First-principles data

[r2SCAN] niobium palladium selenide NbPd15Se32 (space group No. 1): volume per atom = 21.0 Å³/atom
[HSE06+D3] Tl3TaSe2S2 (space group Fmm2): volume per atom = 28.3 Å³/atom
[r2SCAN+rVV10] ZnIn2TeS3 (space group No. 10): volume per atom = 25.4 Å³/atom
[r2SCAN] cadmium monoxide (CdO) (space group No. 225): volume per atom = 13.0 Å³/atom [expt.: volume 12.95 Å³/atom (diffraction)]
[r2SCAN+D4] molybdenum(VI) nitride trichloride (MoNCl3) (space group No. 2): volume per atom = 25.0 Å³/atom [expt.: volume 24.49 Å³/atom (diffraction)]
[r2SCAN+rVV10] Mg2O(OH)2 (space group P-3m1): volume per atom = 8.4 Å³/atom
[r2SCAN] Y4P3S (space group No. 139): volume per atom = 22.4 Å³/atom
[r2SCAN] Y2FeAl3 intermetallic (space group No. 166): volume per atom = 19.4 Å³/atom
[r2SCAN] indium titanium molybdenum oxide In18TiMo2O36 (space group No. 1): volume per atom = 12.3 Å³/atom
[HSE06+D3] BiSb3Se6 (space group No. 160): volume per atom = 26.0 Å³/atom
[r2SCAN+U] gadolinium titanate pyrochlore: volume per atom = 12.0 Å³/atom
[r2SCAN] gallium aluminum nitride GaAl3N4 (space group No. 6): volume per atom = 10.6 Å³/atom
[r2SCAN+rVV10] barium aluminum antimonide Ba7Al4Sb9 (space group No. 59): volume per atom = 35.3 Å³/atom
[r2SCAN] Co2Ni14Si16C (space group No. 1), no spin: volume per atom = 11.8 Å³/atom
[r2SCAN] HfZr intermetallic (space group No. 187): volume per atom = 22.9 Å³/atom
[r2SCAN+rVV10] SrLaPt intermetallic (space group No. 62): volume per atom = 29.7 Å³/atom
[r2SCAN] Ti35W intermetallic (space group No. 187): volume per atom = 17.2 Å³/atom
[r2SCAN] copper aluminum oxide Cu6AlO8 (space group No. 71): volume per atom = 12.0 Å³/atom
[r2SCAN+rVV10] Cr2Rh3 intermetallic (space group No. 139): volume per atom = 13.4 Å³/atom
[r2SCAN+rVV10] calcium tellurite (CaTeO3) (space group No. 62): volume per atom = 14.8 Å³/atom [expt.: CaTeO3 (P-1): volume 16.44 Å³/atom (250 K, diffraction)]
[r2SCAN] Ti7TaN8 (space group Fm-3m): volume per atom = 9.6 Å³/atom
[r2SCAN0] SrNiZr7O16 (space group P1): volume per atom = 12.5 Å³/atom
[r2SCAN] magnesium indium sulfide Mg3In2S6 (space group No. 164): volume per atom = 21.9 Å³/atom
[r2SCAN] chromium germanide CrGe2 (space group No. 180), no spin: volume per atom = 13.6 Å³/atom
[r2SCAN+rVV10] Ag2CdSiTe2Se2 (space group No. 5): volume per atom = 28.1 Å³/atom
[r2SCAN] NaAlP2S6 (space group Fdd2): volume per atom = 23.6 Å³/atom
[r2SCAN] Ba2BiGa11O20 (space group Cm): volume per atom = 13.2 Å³/atom
[r2SCAN] lanthanum palladium silicide LaPd5Si3 (space group No. 63): volume per atom = 17.1 Å³/atom
[r2SCAN] Sm3Rh8Sn4 intermetallic (space group No. 225): volume per atom = 18.6 Å³/atom
[r2SCAN+rVV10] Ba5Hf4S13 (space group I4/mmm): volume per atom = 25.4 Å³/atom
[r2SCAN+U] LaNiB3O7 (space group No. 67): volume per atom = 9.1 Å³/atom
[HSE06] Mg7V9O16 (space group P-1): volume per atom = 9.6 Å³/atom